Computed values

Calculations on ScTiCo₄ (F4̄3m) with SevenNet-0 (machine-learned potential) yield a bulk modulus of 162 GPa. Calculations on AlB2-type ZrB₂ with LDA yield a volume of 9.9 Å³ per atom. Measurements on it find a volume of 10.18 Å³/atom (diffraction). With PBEsol, we obtain for BeCdSn₂SbAs₃ (Cm) (-2.4% isotropic strain within the (001) plane) (remark: without LO-TO splitting) a top optical phonon of 506 cm⁻¹. With PBEsol, we obtain for CsSnTe₂S (P1) a hole mass (harmonic mean over directions) of 0.715 m_e, a shear modulus (Hill average) of 6.71 GPa, a Young's modulus (Hill average) of 17.47 GPa, a highest zone-centre vibration of the computed cell of 319.9 cm⁻¹, a Poisson's ratio (Hill average) of 0.302 and a longitudinal speed of sound in a polycrystal of 2.216 km/s. With PET-OMAD-S (machine-learned potential), we obtain for Ga₃Al₂N₅ (I4̄m2) a mean lattice thermal conductivity at 300 K of 88.56 W/(m K), a lattice thermal conductivity across the c axis at 300 K of 106.5 W/(m K) and a mean lattice thermal conductivity at 300 K with a single isotope of each element of 95.59 W/(m K). Experimentally, Al0.4Ga0.6N (alloy, P63mc) has a thermal conductivity of 25 W/(m K) (300 K, 0.7 um thick HVPE film on sapphire, 3-omega). Calculations on Mg₅Ag (R32) (in the Mg₅In lattice) with PBEsol yield a density of states within about 0.2 eV of the Fermi level of 0.335 states/eV per atom, a Drude plasma energy (mean over directions) of 6.540 eV, a Drude plasma energy (in the basal plane) of 6.233 eV, a Drude plasma energy (along c) of 7.114 eV, a resistivity times mean free path, ρλ (mean over directions) of 12.74 10⁻¹⁶ Ω m² and a resistivity times mean free path, ρλ (in the basal plane) of 13.83 10⁻¹⁶ Ω m². With MACE-MPA-0 (machine-learned potential), we obtain for Ni₂AgSb (Fm3̄m) a bulk modulus of 119 GPa. Calculations on Zr₂SiGeO₈ (I4̄m2) (+2% isotropic strain within the (110) plane) with r2SCAN yield a lowest optical phonon at the zone centre (negative if imaginary) of 134.5 cm⁻¹, a mean electronic relative permittivity of 4.053 and a long-wavelength refractive index (mean over directions) of 2.013. Calculations on Sr₂Zn₂OSe₂F₂ (I4/mmm) (in the Ba₂Zn₂OSe₂F₂ lattice) with PBEsol (remark: without LO-TO splitting) yield a top optical phonon of 333 cm⁻¹. Calculations on Ta₂Nb₂CN (P3m1) (-1% isotropic strain within the (112̄0) plane) with PBEsol (remark: without LO-TO splitting) yield a top optical phonon of 675 cm⁻¹. With SG4, we obtain for MgHgTe2 (P3m1) (at 3 GPa) a calculated band gap of 0.47 eV. With MACE-MPA-0 (machine-learned potential), we obtain for Co₃Ge₂ (R3̄m) an energy of formation of -0.17 eV per atom. With r2SCAN, we obtain for In₃GaS₄ (Cmcm) a hole mass (harmonic mean over directions) of 0.571 m_e. Calculations on TiCu₃ (Pm3̄m) with PBEsol yield a lowest optical phonon at the zone centre (negative if imaginary) of 137.5 cm⁻¹. With SevenNet-l3i5 (machine-learned potential), we obtain for ZrSn2O6 (P-31m) (remark: without LO-TO splitting) a top optical phonon of 684 cm⁻¹. With vdW-DF-cx, we obtain for CaPtAl (P6̄2m) an energy of formation of -0.91 eV per atom. Calculations on Ga4N3As (P3m1) (+3% uniaxial strain along [1-100]) with PBEsol yield a volume of 13.9 Å³ per atom. Calculations on NaGaAs (C2/m) (shear strain of +3.38% between the [001] and [010] directions) with PBEsol+D3 yield a lowest optical phonon at the zone centre (negative if imaginary) of 73.41 cm⁻¹. Calculations on CsKScInCl₆ (R3) with r²SCAN+rVV10 yield a calculated band gap of 2.84 eV. Calculations on Sb₂SO₆ (C2/c) with LDA (remark: doubtful: it relaxed to a cell whose proportions differ from the given one's by over 8%) yield a volume of 12.7 Å³ per atom. Calculations on InBSb2 (P-4m2) (+1.6% uniaxial strain along [001]) with PBEsol (remark: doubtful) yield a resistivity from phonons at 300 K (in the basal plane) of 71.19 μΩ cm, a resistivity from phonons at 300 K (along c) of 78.92 μΩ cm, an electron-phonon coupling constant λ of 0.192 and an electrons' mean free path at 300 K of 11.27 nm. Calculations on Eu2GaAl (R3m) with r²SCAN+D3(BJ) (remark: doubtful: it relaxed to a cell whose proportions differ from the given one's by over 8%) yield a volume of 29.2 Å³ per atom. With r2SCAN, we obtain for Ta₈Al (I4/mmm) (+1% biaxial strain parallel to (001), zero out-of-plane strain) a density of states within about 0.2 eV of the Fermi level of 0.979 states/eV per atom, an energy relative to the unstrained cell of 4.704 meV/atom and a mean in-plane stress, positive in tension of 3.965 GPa. With r2SCAN, we obtain for rhombohedral perovskite LaAlO₃ a static permittivity of 26.8. Measurements on it find a static permittivity of 24 (rhombohedral perovskite, approximate value).